Simulation summary

HISS+SOC gives a (010)-oriented film of NiNb₅ (around 13 Å thick, {110} surface in the parent cubic setting) a density of electronic states g(E) within roughly 0.2 eV on either side of the Fermi level of 0.866 states/eV per atom. r²SCAN+D3(BJ) predicts that AuAsO₄ in I-4 has a hole effective mass (harmonic mean over directions) of 3.607 m_0. r²SCAN+rVV10 gives As substituting for Te (site 3 of 7) in W3MoSeTe7 in P3m1 (1 in 21) a calculated E_LUMO − E_HOMO of 0.000 eV. SevenNet-0+D3(BJ) (machine-learned potential) gives SnBa₄Ge₃O₁₂ in P1 a Voigt–Reuss–Hill shear modulus of 20.99 GPa, a modulus of elasticity (Hill average) of 55.21 GPa, a maximum zone-centre vibrational frequency of the computational cell of 745.3 cm⁻¹, a mixing energy relative to BaGeO₃ and BaSnO₃ in the P212121 structure of 13.79 meV per atom, a νH of 0.315 and a vL (polycrystal) of 3.913 km/s. LDA (VWN) predicts that Al₆RhRuNb₄ in P-3m1 has a calculated electronic band gap of 0.00 eV. DFT-PBEsol gives the (100) surface of LaRh2P2 in I4/mmm (6.2 Å film) a work function Φ of 4.11 eV. DFT-PBEsol predicts that a neutral Al interstitial (Alᵢ) in Al₄Co₂Mn in R-3m (42-atom cell, chemical potentials of the pure elements) has a formation enthalpy of 0.68 eV. DFT-HSE06 predicts that a neutral Ga vacancy (V_Ga) in Al₅GaSrBa₄ in P-6m2 (44-atom cell, chemical potentials of the pure elements) (remark: doubtful: it includes the strain energy of another functional's geometry) has a formation enthalpy of 0.60 eV. r²SCAN+SOC predicts that a neutral H interstitial in Mg2ZnGa9 in P4/mmm (24-atom cell, from the pure elements) (remark: doubtful: it includes the strain energy of another functional's geometry) has a formation enthalpy of 0.65 eV. BEEF-vdW gives Sn₈Cu₃Au₅ in P3m1 a density of electronic states g(E) within roughly 0.4 eV on either side of the Fermi level of 0.352 states/eV per atom. DFT-PBEsol gives a neutral Zn vacancy (V_Zn) (site 1 of 4) in Zn₈Ti₃Zr in P3m1 (supercell of 36 atoms) a density of electronic states g(E) within roughly 0.4 eV on either side of the Fermi level of 0.735 states/eV per atom, a spin polarization near EF of -6.28 %, a net spin magnetic moment per cell of 14.28 Bohr magnetons and a largest local magnetic moment (spin contribution) of 1.126 Bohr magnetons. rev-vdW-DF2 predicts that Sn₈Ru in P-62m has a mean atomic volume of 27.2 Å³ per atom. AM05 predicts that the (1 1 0) InMnNi₂ surface in Fm-3m (thickness t = 4.2 Å) (remark: doubtful: it includes the strain energy of another functional's geometry) has a surface energy of 1.80 J m-2. DFT-r2SCAN gives the (11-20) VNb₂TaN₄ surface in P3m1 (thickness t = 7.2 Å) (remark: doubtful) a density of electronic states g(E) within roughly 0.2 eV on either side of the Fermi level of 0.220 states/eV per atom, a spin polarization near EF of 4.05 % and a largest local magnetic moment (spin contribution) of 1.173 Bohr magnetons. EAM (force field) gives the (1 0 0) D1a Cu₄Ti surface (thickness t = 8.7 Å) a surface energy of 1.76 J m-2. DFT-r2SCAN predicts that the (11-20) PrKO₂ surface in R-3m (thickness t = 3.6 Å) has an electron affinity χ of 1.04 eV. DFT-PBEsol predicts that the (100) surface of Ti2Al5 in C2/m (5.7 Å film) has a work function Φ of 3.49 eV. LDA+U predicts that CoTeI in C2/m has a mean atomic volume of 24.2 Å³ per atom. MACE-MPA-0 (machine-learned potential) predicts that Ba2PdO3 in Immm has a mean atomic volume of 18.2 Å³ per atom. In experiments on it, the volume is 17.39 Å³/atom (diffraction). rSCAN predicts that Na3InP2 in P21/c (remark: doubtful: it includes the strain energy of another functional's geometry) has an enthalpy of formation of -0.52 eV/atom. v2-sregTM gives a neutral Al vacancy (V_Al) (site 3 of 4) in Al₉CuMo₂ in P312 (supercell of 36 atoms) a density of electronic states g(E) within roughly 0.4 eV on either side of the Fermi level of 0.517 states/eV per atom. DFT (LDA) gives Ge substituting for Ti (Ge_Ti) in antiferrodistortive TiSrO₃ (sublattice concentration 1/8) (remark: doubtful: it includes the strain energy of another functional's geometry) an energy of substitution of 4.34 eV. DFT-r2SCAN predicts that Sm3AlC in Pm-3m has a density of electronic states g(E) within roughly 0.4 eV on either side of the Fermi level of 1.966 states/eV per atom, a spin polarization near EF of 50.64 % and a largest local magnetic moment (spin contribution) of 5.311 Bohr magnetons. r²SCAN+rVV10 predicts that the (1 1 0) PdCoV₂ surface in P4/mmm (thickness t = 5.5 Å) has a density of electronic states g(E) within roughly 0.2 eV on either side of the Fermi level of 1.058 states/eV per atom.